{"formula": "orthorhombic Ga2 Mg1 N4 Sn1", "sg": "Amm2", "xc": "HSE06", "volume [Å³/atom]": 12.6}
{"formula": "YbVO4", "sg": "I41/amd", "xc": "HSE06", "volume [Å³/atom]": 12.7, "measured": "volume 12.87 Å³/atom (diffraction)"}
{"formula": "monoclinic As1 Cs1 In1", "sg": "C2/m", "xc": "LDA", "theoretical smallest direct gap [eV]": 0.754}
{"formula": "MnPtAl", "sg": "P63/mmc", "xc": "MACE-MPA-0 (machine-learned potential)", "c44 [GPa]": 25.96, "νH": 0.360, "polycrystalline longitudinal sound velocity [km/s]": 4.534, "speed of sound (shear waves, polycrystal) [km/s]": 2.120, "θD from the mean sound velocity [K]": 289.7}
{"formula": "CoPt2Ni5", "sg": "I4/mmm", "xc": "MACE-MPA-0 (machine-learned potential)", "volume [Å³/atom]": 12.4}
{"formula": "tetragonal Co4 Nb1 Ti1", "sg": "P4₁22", "xc": "r²SCAN", "remark": "doubtful", "N(E) within ~0.4 eV of EF [states/eV per atom]": 1.108, "DOS spin polarization near EF [%]": -11.25, "max. atomic spin moment ms [μB]": 1.539, "ΔE vs. F-43m order [meV/atom]": -17.33}
{"formula": "monoclinic ordered AlP₀.₆₂₅As₀.₃₇₅", "sg": "Pm", "xc": "MACE-MPA-0 (machine-learned potential)", "minimum optical phonon frequency ω_min at the Γ point (imaginary modes negative) [1/cm]": 87.46}
{"formula": "monoclinic Mn1 Pd1 S3 Se1", "sg": "Cm", "case": "-0.8% strain applied along the [010] axis", "xc": "LDA", "max. atomic spin moment ms [μB]": 2.636}